BaY2CoO5 [Pnma] / r2SCAN+U / volume: 13.8 Å³/atom; vs expt.: volume = 13.78 Å³/atom (diffraction)
monoclinic BaBiO3 [C2/m] / r2SCAN+rVV10 / volume: 16.4 Å³/atom; vs expt.: volume = 16.42 Å³/atom (diffraction)
Ni2Nd3SrO8 [Amm2, orthorhombic] / r2SCAN+U / volume: 12.7 Å³/atom
NbHfN [P4/nmm, tetragonal] / DFT-PBEsol / volume: 13.8 Å³/atom
AlY5Te4 [I4/m, tetragonal] / DFT-r2SCAN / volume: 29.2 Å³/atom
NaMgBO3 [Pmmn], no spin / DFT-r2SCAN / volume: 10.7 Å³/atom; vs expt.: NaMgBO3 (C2/c): volume = 10.02 Å³/atom (295 K, diffraction)
Nd2C2S [C2/c, monoclinic] / DFT-HSE06 / volume: 19.3 Å³/atom
ZnLuCsTe3 [Cmcm, orthorhombic] / r2SCAN+rVV10 / volume: 34.7 Å³/atom